Q: What does MACE-MPA-0 (machine-learned potential) give for Cs2K3AgO2Te in P-4m2?
A: The C44 is 8.25 GPa, the Poisson's ratio (Voigt–Reuss–Hill average) is 0.293, the polycrystalline P-wave velocity is 3.147 km/s, the speed of sound (shear waves, polycrystal) is 1.704 km/s and the Debye temperature derived from elastic moduli is 172.9 K.

Q: What does GGA-PBEsol give for Nb4VSe8 in P6_3/mmc (P = 4 GPa)?
A: The net spin moment is 0.1 μ_B/atom.

Task: estimate the PET-MAD-S 1.6 (machine-learned potential) result for CuCd2GaS4 in I-42m.
Answer: E_form -0.8 eV per atom

Task: estimate the r2SCAN+D3(BJ) result for zirconium(IV) bromide in P2/c ((001) plane strained biaxially by +3%, remaining dimensions unchanged).
Answer: strain energy 3.305 meV/atom and mean in-plane normal stress in the tension-positive convention 0.534 GPa

Q: What does DFT-LDA give for metallic rhodium (P = 5 GPa)?
A: The DOS near EF (about ±0.2 eV) is 1.287 states/eV per atom and the average Fermi velocity is 6.202 10⁵ m/s.

Q: What does GGA-PBEsol give for half-Heusler yttrium platinum antimonide (biaxial ε∥ = +2%, (001) plane)?
A: The mean atomic volume is 24 Å^3/atom.
Experiment gives unstrained YPtSb (F-43m) a volume of 23.05 Å³/atom (diffraction).

Task: estimate the Tersoff (force field) result for wurtzite GaAs in P63mc (+2.4% biaxial strain in the (0001) plane).
Answer: mean atomic volume 23 Å^3/atom
As measured, unstrained GaAs (F-43m) has a volume of 22.59 Å³/atom (diffraction).

Task: estimate the GGA-PBEsol result for IrNiGeSi in Pmc21.
Answer: E_form -0.5 eV per atom

Task: estimate the GGA-PBE result for FeCoMn2 in F-43m (+1% biaxial strain in the (111) plane).
Answer: net spin moment 1.7 μ_B/atom

Task: estimate the GGA-PBEsol result for BaAl2HfO6 in R32.
Answer: hole effective mass (harmonic mean over directions) 1.088 m₀

Q: What does PBE+D3 give for body-centered cubic metallic lithium?
A: The DOS near EF (about ±0.4 eV) is 0.462 states/eV per atom and the ΔE relative to R-3m is 5.23 meV/atom.

Task: estimate the GFN1-xTB (tight binding) result for GeCSi10 in Cm (+1.12% shear strain between [010] and [001]).
Answer: strain energy 0.289 meV/atom and τ_shear 0.404 GPa